Compound & System & lab value & Functional & Volume [Å³ per atom] \\
\hline
ZnO & +2.4% biaxial strain in the (0001) plane & unstrained ZnO (P63mc): volume = 11.90 Å³/atom (293 K, diffraction) & Tersoff (force field) & 12.1 \\